Compound & Symmetry & Case & Functional & Remark & Result & measured \\
\hline
K1 La1 O6 Sn2 & P4/mmm & - & LDA & - & formation energy per atom -2.52 eV/atom & - \\
ordered Si0.5Sn0.5 & C2/c & +1% biaxial strain in the (001) plane, other dimensions held & PBE & without LO-TO splitting & top zone-centre optical mode 445 cm-1 & - \\
AuPbO2 & P63/mmc & - & PBEsol+SOC & - & electronic density of states near the Fermi level (within about 0.2 eV) 0.363 states/eV per atom & - \\
Pd7 Se2 & P21/c & -1.2% biaxial strain in the (010) plane & PET-OMat-S (machine-learned potential) & - & cell volume per atom 16.0 Å^3/atom & unstrained Pd7 Se2 (P21/c): volume = 15.46 Å³/atom (diffraction) \\
ordered Mg0.5Zn0.5O & Pmc21 & +3% shear strain between [001] and [100] & HSE06@PBE & - & calculated E_g^dir 3.828 eV & Mg0.5Zn0.5O (alloy, P63mc): band gap = 4.5 eV (film) \\
C2 Hf1 Ta1 & R-3m & - & vdW-DF-cx & - & electronic density of states near the Fermi level (within about 0.2 eV) 0.277 states/eV per atom; average Fermi velocity 7.497 10⁵ m/s & - \\
O8 Te2 Zr1 & P-3m1 & - & r2SCAN & doubtful & hole effective mass m_h* harmonically averaged over directions 2.696 m0 & - \\
ordered Sn0.5Ge2.5N4 & Pm & - & B3LYP & - & calculated band-gap energy 3.43 eV & - \\